Computed values

BiSbSTe2 (space group R3m, No. 160) by PET-MAD-S 1.6+D3(BJ) (machine-learned potential) -> C44 17.47 GPa, Poisson's ratio (Hill) 0.242
ZnSnO3 (space group R32, No. 155) by MACE-MPA-0 (machine-learned potential) -> C44 46.32 GPa, Poisson's ratio (Hill) 0.357, polycrystalline longitudinal sound velocity 5.860 km/s, polycrystalline transverse sound velocity 2.766 km/s, Debye temperature from elastic constants 406.6 K
Ti2Fe3Ga (space group P63/mmc) by PET-OMat-S (machine-learned potential) -> C44 42.87 GPa, Poisson's ratio (Hill) 0.313, polycrystalline longitudinal sound velocity 6.022 km/s, polycrystalline transverse sound velocity 3.141 km/s, Debye temperature from elastic constants 442.4 K
Sc4C3 (space group R-3m) by LDA -> C44 54.20 GPa, Poisson's ratio (Hill) 0.355, polycrystalline longitudinal sound velocity 7.426 km/s, polycrystalline transverse sound velocity 3.523 km/s, Debye temperature from elastic constants 476.1 K
In2GaSb3 (space group P3m1, No. 156) by PET-OMat-S (machine-learned potential) -> C44 16.48 GPa
Mg3Pb5S7Se (space group R3m, No. 160) by PET-MAD-S 1.6 (machine-learned potential) -> C44 44.30 GPa, Poisson's ratio (Hill) 0.272, polycrystalline longitudinal sound velocity 4.101 km/s, polycrystalline transverse sound velocity 2.296 km/s, Debye temperature from elastic constants 265.5 K
B2Al5P2As5 (space group R3m, No. 160) by GFN1-xTB (tight binding) -> C44 12.61 GPa, Poisson's ratio (Hill) 0.373, H_V (empirical estimate) 3.577 GPa, polycrystalline longitudinal sound velocity 5.635 km/s, polycrystalline transverse sound velocity 2.537 km/s, Debye temperature from elastic constants 318.6 K
Cu2InAlTe4 (space group I-4, No. 82) by SevenNet-l3i5+D3(BJ) (machine-learned potential) -> C44 27.57 GPa, Poisson's ratio (Hill) 0.343, polycrystalline longitudinal sound velocity 3.738 km/s, polycrystalline transverse sound velocity 1.830 km/s, Debye temperature from elastic constants 200.8 K
fcc Ir (space group Fm-3m) by optB88-vdW -> C44 257.9 GPa, Poisson's ratio (Hill) 0.239, polycrystalline longitudinal sound velocity 5.431 km/s, polycrystalline transverse sound velocity 3.181 km/s, Debye temperature from elastic constants 430.4 K; vs experiment: C44 268.82 GPa (single crystal, 298 K), Poisson's ratio 0.26 (fcc, 298 K, annealed), longitudinal speed of sound 5.38 km/s (298 K), transverse speed of sound 3050 m/s (fcc), Debye temperature 425 K (A1)
Sc2GaAlO6 (space group R3, No. 146) by MACE-MPA-0 (machine-learned potential) -> C44 83.15 GPa, Poisson's ratio (Hill) 0.286, polycrystalline longitudinal sound velocity 8.075 km/s, polycrystalline transverse sound velocity 4.423 km/s, Debye temperature from elastic constants 670.4 K
Au (space group Fm-3m, No. 225) by r²SCAN -> C44 26.17 GPa, Poisson's ratio (Hill) 0.443, polycrystalline longitudinal sound velocity 3.097 km/s, polycrystalline transverse sound velocity 0.993 km/s, Debye temperature from elastic constants 129.6 K; vs experiment: C44 42 GPa (fcc, 298 K), Poisson's ratio 0.412 (from Voigt-averaged single-crystal constants), longitudinal speed of sound 3.24 km/s (polycrystal, 295 K), transverse speed of sound 1.19 km/s (polycrystal), Debye temperature 162 K (0 K, from elastic constants)
TiAlCu2 (space group P4mm, No. 99) by EAM (force field) (remark: doubtful: it relaxed to a cell whose proportions differ from the given one's by over 8%) -> C44 57.21 GPa, Poisson's ratio (Hill) 0.366, polycrystalline longitudinal sound velocity 4.586 km/s, polycrystalline transverse sound velocity 2.111 km/s, Debye temperature from elastic constants 289.1 K
Pb3S2Se (space group I4/mmm, No. 139) by PET-OMAD-S (machine-learned potential) -> C44 11.18 GPa, Poisson's ratio (Hill) 0.298, polycrystalline longitudinal sound velocity 3.235 km/s, polycrystalline transverse sound velocity 1.734 km/s, Debye temperature from elastic constants 193.0 K
Ge2V3C3Sn2 (space group P3m1) by MACE-MPA-0 (machine-learned potential) -> C44 18.79 GPa, Poisson's ratio (Hill) 0.395, polycrystalline longitudinal sound velocity 4.588 km/s, polycrystalline transverse sound velocity 1.909 km/s, Debye temperature from elastic constants 252.7 K
ordered CdS0.5Se0.5 (space group R3m, No. 160) by Stillinger-Weber (force field) -> C44 33.44 GPa
K2PtH4 (space group I4/mmm, No. 139) by MACE-MPA-0 (machine-learned potential) -> C44 8.40 GPa, Poisson's ratio (Hill) 0.305, polycrystalline longitudinal sound velocity 3.050 km/s, polycrystalline transverse sound velocity 1.614 km/s, Debye temperature from elastic constants 202.3 K
Cu5Hg (space group P3m1, No. 156) by PET-OMAD-S (machine-learned potential) -> C44 33.76 GPa, Poisson's ratio (Hill) 0.383, polycrystalline longitudinal sound velocity 4.035 km/s, polycrystalline transverse sound velocity 1.758 km/s, Debye temperature from elastic constants 250.2 K
ordered Sc0.875Ga0.125N (space group R-3m, No. 166) by PET-OMat-S (machine-learned potential) -> C44 103.2 GPa
B2 RuGa (space group Pm-3m) by r²SCAN -> C44 123.0 GPa, Poisson's ratio (Hill) 0.304, polycrystalline longitudinal sound velocity 5.895 km/s, polycrystalline transverse sound velocity 3.130 km/s, Debye temperature from elastic constants 437.1 K
Cu3FeSb2 (space group P4mm) by MACE-MPA-0 (machine-learned potential) -> C44 33.44 GPa, Poisson's ratio (Hill) 0.347, polycrystalline longitudinal sound velocity 3.842 km/s, polycrystalline transverse sound velocity 1.862 km/s, Debye temperature from elastic constants 247.0 K
Mn2CoPtNi12 (space group I4/mmm, No. 139) by PET-OMat-S (machine-learned potential) -> C44 124.0 GPa
InGa4AlN6 (space group R3, No. 146) by PET-OMat-S+D3(BJ) (machine-learned potential) -> C44 88.27 GPa, Poisson's ratio (Hill) 0.252, H_V (empirical estimate) 15.10 GPa, polycrystalline longitudinal sound velocity 7.184 km/s, polycrystalline transverse sound velocity 4.135 km/s, Debye temperature from elastic constants 598.1 K
ilmenite-type MgGeO3 (space group R-3) by rigid-ion Morse (force field) -> C44 63.85 GPa, Poisson's ratio (Hill) 0.291, polycrystalline longitudinal sound velocity 7.993 km/s, polycrystalline transverse sound velocity 4.340 km/s, Debye temperature from elastic constants 670.9 K; vs experiment: longitudinal speed of sound 7.97 km/s (ilmenite structure, polycrystal), transverse speed of sound 4.21 km/s (ilmenite structure, polycrystal)
ordered BaCl0.4Br1.6 (space group P4/n, No. 85) by PET-OMAD-S (machine-learned potential) -> C44 10.76 GPa, Poisson's ratio (Hill) 0.311, polycrystalline longitudinal sound velocity 2.880 km/s, polycrystalline transverse sound velocity 1.510 km/s, Debye temperature from elastic constants 155.1 K
9R-ZnS (space group R3m) by MACE-MPA-0 (machine-learned potential) -> C44 26.18 GPa
ordered Mg0.5Zn0.5Te (space group P3m1, No. 156) by SevenNet-l3i5 (machine-learned potential) -> C44 12.73 GPa
Al4NPAs2 (space group R3m, No. 160) by GFN1-xTB (tight binding) -> C44 20.74 GPa, Poisson's ratio (Hill) 0.345, H_V (empirical estimate) 3.788 GPa, polycrystalline longitudinal sound velocity 5.701 km/s, polycrystalline transverse sound velocity 2.773 km/s, Debye temperature from elastic constants 346.1 K
TaP (space group I4_1md, No. 109) by PBE -> C44 116.5 GPa, Poisson's ratio (Hill) 0.254, polycrystalline longitudinal sound velocity 5.742 km/s, polycrystalline transverse sound velocity 3.298 km/s, Debye temperature from elastic constants 434.2 K
B2 VRu by vdW-DF-cx -> C44 107.0 GPa, Poisson's ratio (Hill) 0.369, polycrystalline longitudinal sound velocity 6.266 km/s, polycrystalline transverse sound velocity 2.857 km/s, Debye temperature from elastic constants 404.8 K
Ba2ZrSnO6 (space group P4/mmm) by rigid-ion Morse (force field) -> C44 89.41 GPa, Poisson's ratio (Hill) 0.254, polycrystalline longitudinal sound velocity 6.659 km/s, polycrystalline transverse sound velocity 3.824 km/s, Debye temperature from elastic constants 519.6 K
Cd2HgZn3S6 (space group P3m1, No. 156) by Stillinger-Weber (force field) -> C44 26.88 GPa
ZrWHfC3 (space group P3m1, No. 156) by PET-OMAD-S (machine-learned potential) -> C44 205.8 GPa